- WMoS3Se [P3m1, No. 156], +2.4% [0001] uniaxial strain: rev-vdW-DF2 calculated direct band gap 1.086 eV
- CsKPdCl4 [Pmmm, No. 47], +1.5% biaxial strain parallel to (001): B3PW91 calculated direct band gap 3.554 eV
- argutite (GeO2), strained +1.8% in shear between [001] and [100]: HSE06 hybrid DFT calculated direct band gap 3.819 eV, E(ε) − E(0) 1.483 meV per atom, shear stress σs 2.847 GPa; vs expt.: unstrained GeO2 (rutile, P42/mnm): band gap 4.68 eV
- NaAlGeO4 [I-4, No. 82]: GW (G0W0 from HSE06) calculated direct band gap 7.916 eV
- Cs2KGaF6 [Fm-3m, No. 225], constrained to the Rb2KGaF6 lattice: DD-r2SCANH calculated direct band gap 12.10 eV
- LaCoH6 [R-3m, No. 166]: DFT (PBEsol) calculated direct band gap 1.705 eV
- HgS [Pmmn], on the lattice of HgSe: HSE06 hybrid DFT calculated direct band gap 0.820 eV; vs expt.: unstrained HgS (hexagonal, P3121): band gap 2.0 eV (300 K)
- BaZnOSe [P63mc, No. 186]: DD-r2SCANH+SOC calculated direct band gap 3.667 eV
- hexagonal delafossite ScCuO2, under an applied pressure of 2.5 GPa: DFT (PBEsol) calculated direct band gap 2.333 eV; vs expt.: ScCuO2 (3-layer polytype, R-3m) at ambient pressure: optical gap 3.88 eV (powder, UV-vis absorption spectra)
- Hg2Be3S2Te3 [Imm2, No. 44]: HSE06 hybrid DFT calculated direct band gap 0.831 eV
- Mg3PCl3 [Pm-3m, No. 221]: SCAN0 calculated direct band gap 4.360 eV
- SiGeO4 [I41md, No. 109]: DFT (PBEsol) calculated direct band gap 3.015 eV
- Na2CuAsSe4 [I-42m, No. 121], constrained to the Na2CuAsS4 lattice: DFT-LDA calculated direct band gap 0.148 eV
- Ca2InIO6 [R3, No. 146]: LAK calculated direct band gap 2.338 eV
- Cs2KRbCa4Sb4 [I4mm], -1.5% uniaxial strain along [100]: r2SCAN+D4 calculated direct band gap 1.958 eV
- KCdClBr2 [P21/m], on the lattice of RbCdClBr2: HSE06 hybrid DFT calculated direct band gap 4.238 eV